crystal & space group & case & lab value & theory & remark & result \\
\hline
Pd (palladium) & - & (111)-plane biaxial strain: +0.75% & unstrained Pd (Fm-3m): volume 14.71 Å³/atom (diffraction) & LDA & - & atomic volume 14.2 Å^3/atom \\
zinc-blende GaN & F-43m & - & GaN (P63mc): volume 11.52 Å³/atom (diffraction) & r²SCAN+D3(BJ) & - & atomic volume 11.3 Å^3/atom \\
As1 Cu1 Na2 Se4 & I$\bar{4}$2m, #121 & - & - & MACE-MPA-0 (machine-learned potential) & - & atomic volume 27.6 Å^3/atom \\
ordered KBr$_{0.5}$I$_{0.5}$ & R$\bar{3}$m, #166 & - & - & r²SCAN & - & atomic volume 40.2 Å^3/atom \\
K3H2F & I4/mmm & - & - & SevenNet-0 (machine-learned potential) & - & bulk elastic modulus 24 GPa \\
CdHg3Te4 & Amm2 & +1.8% shear strain between [001] and [100] & - & PET-MAD-S 1.6 (machine-learned potential) & without LO-TO splitting & ω$_{max}$(Γ) 141 cm-1 \\
BeCd2Te3 & P3m1 & - & - & rev-vdW-DF2 & - & atomic volume 30.9 Å^3/atom \\
Ga1 H4 In1 Na2 & Amm2, #38 & ε = +2.4% along [001], all other strain components zero & - & DSH & - & computed lowest direct band-gap energy E$_{dir}$ 1.877 eV \\
Sn3Ge3C4 & R3m & - & - & HSE06 & - & computed energy band gap 0.00 eV \\
Ge1 Mg2 Rh4 Zr1 & P4/mmm, #123 & - & - & rVV10 & - & atomic volume 15.7 Å^3/atom \\
Ca1 Pd2 Sn1 & R$\bar{3}$m, #166 & ε_[1$\bar{1}$00] = +3%, uniaxial & - & MVS & - & computed energy band gap 0.00 eV \\
Ag1 Cu1 Mo5 Ti1 & Pmm2, #25 & - & - & PET-MAD-S 1.6 (machine-learned potential) & - & lowest zone-center optical phonon frequency (negative if imaginary) 123.2 cm-1 \\
Ge6 S1 Se3 Te2 & Pmm2, #25 & - & - & SOGGA & - & atomic volume 22.3 Å^3/atom \\
As3 Cu1 Hf2 & P$\bar{4}$m2, #115 & - & - & LDA & - & computed energy band gap 0.00 eV \\
Mg1 O6 Zn5 & P3m1, #156 & - & - & GGA-PBEsol & without LO-TO splitting & ω$_{max}$(Γ) 597 cm-1 \\
Nb4 Zr1 & C2/m, #12 & with the lattice vectors of TiNb$_4$ & - & HSE06 & - & lowest zone-center optical phonon frequency (negative if imaginary) 49.79 cm-1 \\
Bi1 Cd1 In1 Mg1 & Pmmm, #47 & - & - & vdW-DF-C09 & - & lowest zone-center optical phonon frequency (negative if imaginary) 14.20 cm-1 \\
Ca1 S3 Sn1 & Pnma, #62 & - & - & GGA-PBEsol & without LO-TO splitting & ω$_{max}$(Γ) 322 cm-1 \\
MgZnO2 & P4/nmm & at 1.5 GPa & - & PBEsol+U & - & atomic volume 9.5 Å^3/atom \\
O1 Sb2 Sr4 & I4mm, #107 & - & - & r²SCAN & - & elastic-constant Debye temperature T$_D$ 258.0 K \\
Ba1 Ca2 Mg1 & Fm$\bar{3}$m, #225 & - & - & r²SCAN & - & atomic volume 38.8 Å^3/atom \\
ordered Ba$_{0.5}$Sr$_{0.5}$ & P$\bar{6}$m2, #187 & - & - & HSE06 & - & computed energy band gap 0.00 eV \\
Mn2 Si2 Y1 & I4/mmm, #139 & - & - & PBEsol+SOC & - & total magnetic moment per atom 0.68 μB per atom \\
PdAu2Sn4 & R-3m & +1% uniaxial strain along [0001] & - & r²SCAN+SOC & - & D(E) averaged from about 0.2 eV below to about 0.2 eV above E$_F$ 0.401 states/eV per atom; strain energy 0.470 meV/atom; uniaxial stress (+ tensile, − compressive) 0.752 GPa \\
double perovskite Sr2AlTaO6 & Fm-3m & at 2.5 GPa & - & GGA-PBEsol & - & atomic volume 11.6 Å^3/atom \\
As4 Cd4 Cs1 K2 Rb1 & C2/m, #12 & ε_[001] = +1.2%, uniaxial & - & r²SCAN & - & strain energy 1.001 meV/atom; uniaxial stress (+ tensile, − compressive) 0.842 GPa \\
half-Heusler ZrRhSb & - & (110)-plane biaxial strain: +0.5% & - & r²SCAN & - & strain energy 0.776 meV/atom; mean in-plane stress (negative in compression) 1.259 GPa \\
Ag1 I2 K2 O1 Rb1 & I4mm, #107 & - & - & r²SCAN+D3(BJ) & doubtful & hole conductivity effective mass (directional harmonic mean) 2.683 m_e \\
V1 W3 & P4/mmm, #123 & - & - & r²SCAN & - & bulk resistivity at room temperature 4.4 uOhm cm \\
C2 Sc2 Ti1 & C2/c, #15 & with the lattice vectors of Sc$_2$VC$_2$ & - & r²SCAN & doubtful & dimensionless electron–phonon coupling λ$_{el}$-ph 0.173; average distance an electron travels between collisions at 300 K 7.069 nm \\
ordered RuAl$_{0.75}$In$_{2.25}$ & P1, #1 & - & - & GGA-PBEsol & - & bulk elastic modulus 100 GPa \\
S (sulfur) & Cmme, #67 & at 8 GPa & S (Fddd) at ambient pressure: highest zone-centre phonon 476.8 cm⁻¹ (vibrational spectroscopy below 20 K) & rVV10 & without LO-TO splitting & ω$_{max}$(Γ) 724 cm-1 \\